Li10N3Br (P-6m2): theory against experiment

Lattice constant a. Calculations give 7.332 Å with HSE06. Experiment gives 7.416 Å (powder X-ray diffraction).

Lattice constant c. Calculations give 3.834 Å with HSE06. Experiment gives 3.865 Å (powder X-ray diffraction).